{"compound": "PdAuP2 (palladium gold phosphide)", "space_group": "P-3m1", "system": "under 2 GPa pressure", "method": "r2SCAN", "elastic stiffness constant C44 [GPa]": -12.73}
{"compound": "LaCuSO", "space_group": "R3m", "method": "MACE-MPA-0 (machine-learned potential)", "elastic stiffness constant C44 [GPa]": 5.50, "ν_VRH": 0.398}
{"compound": "W2GaC (tungsten gallium carbide)", "space_group": "P6_3/mmc", "method": "PET-OMAD-S (machine-learned potential)", "elastic stiffness constant C44 [GPa]": 122.8, "ν_VRH": 0.329, "polycrystalline longitudinal elastic wave velocity vl [km/s]": 4.657, "polycrystalline transverse sound velocity [km/s]": 2.352, "θD from elastic constants [K]": 332.1}
{"compound": "NiCd8", "space_group": "I4/mmm", "method": "MACE-MPA-0 (machine-learned potential)", "elastic stiffness constant C44 [GPa]": 6.77, "ν_VRH": 0.440}
{"compound": "Rb3Na3Cd6AsP5", "space_group": "P31m", "method": "PET-OMat-S (machine-learned potential)", "elastic stiffness constant C44 [GPa]": 13.14, "ν_VRH": 0.232, "polycrystalline longitudinal elastic wave velocity vl [km/s]": 3.639, "polycrystalline transverse sound velocity [km/s]": 2.150, "θD from elastic constants [K]": 234.9}
{"compound": "Ti8Ni3Ag intermetallic", "space_group": "P4/mmm", "method": "PET-OMat-S (machine-learned potential)", "elastic stiffness constant C44 [GPa]": 75.69, "ν_VRH": 0.313, "polycrystalline longitudinal elastic wave velocity vl [km/s]": 5.774, "polycrystalline transverse sound velocity [km/s]": 3.013, "θD from elastic constants [K]": 404.0}
{"compound": "Sr2Ag2CuO2Se2", "space_group": "I4/mmm", "method": "MACE-MPA-0 (machine-learned potential)", "elastic stiffness constant C44 [GPa]": 27.43, "ν_VRH": 0.277, "polycrystalline longitudinal elastic wave velocity vl [km/s]": 3.993, "polycrystalline transverse sound velocity [km/s]": 2.218, "θD from elastic constants [K]": 277.5}
{"compound": "Nb2VW intermetallic", "space_group": "P4/mmm", "method": "HSE12s", "elastic stiffness constant C44 [GPa]": -32.27}
{"compound": "Li2MgHgN2 (lithium magnesium mercury nitride)", "space_group": "R3m", "method": "PET-OMat-S (machine-learned potential)", "elastic stiffness constant C44 [GPa]": 70.30, "ν_VRH": 0.257, "polycrystalline longitudinal elastic wave velocity vl [km/s]": 4.921, "polycrystalline transverse sound velocity [km/s]": 2.813, "θD from elastic constants [K]": 405.6}
{"compound": "CoVAl intermetallic", "space_group": "I4mm", "method": "MACE-MPA-0 (machine-learned potential)", "elastic stiffness constant C44 [GPa]": 116.7, "ν_VRH": 0.287, "polycrystalline longitudinal elastic wave velocity vl [km/s]": 6.676, "polycrystalline transverse sound velocity [km/s]": 3.651, "θD from elastic constants [K]": 523.2}
{"compound": "wurtzite mercuric telluride", "system": "using the CdTe cell parameters", "method": "optB88-vdW", "elastic stiffness constant C44 [GPa]": 8.25, "ν_VRH": 0.390, "polycrystalline longitudinal elastic wave velocity vl [km/s]": 2.666, "polycrystalline transverse sound velocity [km/s]": 1.130, "θD from elastic constants [K]": 114.6, "measured": "unstrained HgTe (F-43m): Poisson's ratio = 0.344 (isotropic average of measured elastic constants), longitudinal speed of sound = 2.76 km/s (298 K); unstrained HgTe (sphalerite, F-43m): Debye temperature = 144 K (0 K)"}
{"compound": "Mg2InVO6 (magnesium indium vanadium oxide)", "space_group": "R3", "method": "SevenNet-l3i5 (machine-learned potential)", "elastic stiffness constant C44 [GPa]": 52.58, "ν_VRH": 0.313, "polycrystalline longitudinal elastic wave velocity vl [km/s]": 6.806, "polycrystalline transverse sound velocity [km/s]": 3.551, "θD from elastic constants [K]": 530.5}